First-principles data

compound & space group & system & functional & remark & result & experiment \\
\hline
SnTiO$_{3}$ & P2$_{1}$/m, No. 11 & (010)-plane biaxial strain: -2.4% & HSE06 & - & calculated energy band gap 2.97 eV & unstrained SnTiO3 (R-3): band gap 1.82 eV (powder, diffuse reflectance) \\
KLiB$_{2}$O$_{4}$ & I$\bar{4}$, No. 82 & - & PBEsol & doubtful: the cell and its end members may not have kept one structure & formation energy referenced to the I$\bar{4}$2d phases of KBO$_{2}$ and LiBO$_{2}$ 151.5 meV per atom & - \\
WSnO4 & Pnna & - & HSE06 & - & V/N 13.9 Å^3/atom & volume 13.65 Å³/atom (diffraction) \\
CaYIr$_{4}$ & F$\bar{4}$3m, No. 216 & (001)-plane biaxial strain: +2% & r2SCAN & without LO-TO splitting & ω$_{max}$(Γ) 229 cm-1 & - \\